When the (110) surface of MgZrRuRh (space group F-43m) (4.5 Å film) is calculated with PBEsol, the surface energy per unit area is 1.96 J/m^2.

We ran r²SCAN+SOC on a (110)-oriented surface of TiNb3 (space group Fm-3m) (4.6 Å film) and found that its average DOS within approximately ±0.2 eV of the Fermi level is 1.426 states/eV per atom.

We ran r²SCAN+D3(BJ) on a neutral Se_i center in ScSb3Se3Te3 (space group Cm) (30-atom cell, from the pure elements) and found that its ΔEf is 1.39 eV.

We ran PBEsol on SmNi2Ge2 (space group I4/mmm) and found that its unit-cell parameter a is 4.060 Å, its c-axis length is 9.873 Å, its theoretical density is 8.430 g/cc, its mean NN distance is 2.503 Å and its minimum interatomic distance is 2.340 Å. Experiment gives it a = 4.098, c = 9.84 Å (single crystal, 295 K, single-crystal X-ray diffraction).

When Cs2GeCl5Br (space group I4mm) is calculated with r²SCAN0, the computed E_LUMO − E_HOMO is 3.996 eV.

We ran MS-PBEl on a free-standing 2D crystal of WMoS4 (space group Pc) (1 layer) (remark: doubtful: it includes the strain energy of another functional's geometry) and found that its ΔEf is -0.77 eV/atom.

We ran PBEsol on a (10-10)-oriented film of Ti6SnSb2 (about 12 Å thick (on the ordered crystal's own axes), with Ta for the outermost Ti) and found that its mean NN distance is 2.739 Å, its z_max − z_min of the atomic positions is 10.63 Å and its substituent–host NN distance in the slab is 2.745 Å.

We ran r2SCAN on a (100)-oriented surface of UCuBi2 (space group P4/nmm) (4.5 Å film) (remark: not the ground state) and found that its average DOS within approximately ±0.2 eV of the Fermi level is 0.388 states/eV per atom, its spin polarisation in the vicinity of the Fermi level is 62.38 % and its maximum site-projected spin moment is 2.748 Bohr magnetons.

We ran PBEsol on a Cl_P center in chalcopyrite magnesium silicon phosphide (1 in 32) (remark: doubtful: this method may have relaxed the cell to another structure than the given one) and found that its computed widest DOS gap near the Fermi level EF is 1.027 eV and its computed E_LUMO − E_HOMO is 0.075 eV. Experimentally, undoped MgSiP2 (chalcopyrite, I-42d) has a band gap of 2.34 eV (UV-vis-NIR transmittance).

When an Ag_Mg center in MgLaCuZn (space group F-43m) (1 in 8) is calculated with r2SCAN, the unit-cell parameter a is 6.948 Å, the mean distance between the dopant and its 8 nearest neighbours is 3.023 Å and the volumetric strain based on volume per atom is -0.617 %.

We ran r2SCAN on a (110)-oriented surface of Ag2SnTe3 (space group Cmc21) (20.2 Å film) and found that its computed electronic band gap is 0.57 eV. When bulk Ag2SnTe3 (phase not stated) is measured, the band gap is 0.08 eV (thermal gap, transport).

When a (010)-oriented surface of LaIrIn2 (space group Cmcm) (15.3 Å film) is calculated with rev-vdW-DF2, the average DOS within approximately ±0.2 eV of the Fermi level is 0.566 states/eV per atom.